Task: estimate the r2SCAN meta-GGA result for Ba₂BiPtO₆ (Fm-3m).
Answer: density of states at the Fermi level with spin-orbit coupling 0.71 per eV per atom

Q: What does r2SCAN meta-GGA give for LiMnAlH₆ (P2₁/c)?
A: The cell volume per atom is 8 Å^3/atom.

Q: What does r2SCAN meta-GGA give for PtCu2 (C2/m)?
A: The average net Bader charge per Pt atom is -0.56 e and the average net Bader charge per Cu atom is 0.28 e.

Task: estimate the r2SCAN meta-GGA result for NiRu₃Rh₂ (P-1).
Answer: first-neighbor distance r(Ru–Ru) 2.59 Å, first-neighbor distance r(Rh–Rh) 2.61 Å, Ni–Rh nearest-neighbor distance 2.62 Å and Ni–Ru nearest-neighbor distance 2.62 Å

Q: What does r2SCAN+rVV10 give for BaAuSb (I4₁md)?
A: The cell volume per atom is 31 Å^3/atom.
In experiments on BaAuSb (P63/mmc), the volume is 30.26 Å³/atom (293 K, diffraction).

Q: What does r2SCAN+rVV10 give for C2H8Br2N4S2Se (P21/c)?
A: The energy above the convex hull is 89 meV per atom, the atomization energy per atom is 3.72 eV/atom and the calculated density is 2.52 g/cc.

Q: What does r2SCAN+U give for Ni₂InSbO₆ (R3)?
A: The elastic stiffness constant C11 is 310 GPa, the elastic stiffness constant C12 is 146 GPa, the elastic stiffness constant C13 is 126 GPa, the elastic stiffness constant C33 is 267 GPa, the elastic stiffness constant C44 is 87.2 GPa and the elastic stiffness constant C14 is 0.5 GPa.

Task: estimate the r2SCAN meta-GGA result for Na3Rh3TiS8 (R-3m).
Answer: VB1–VB2 splitting 0.16 eV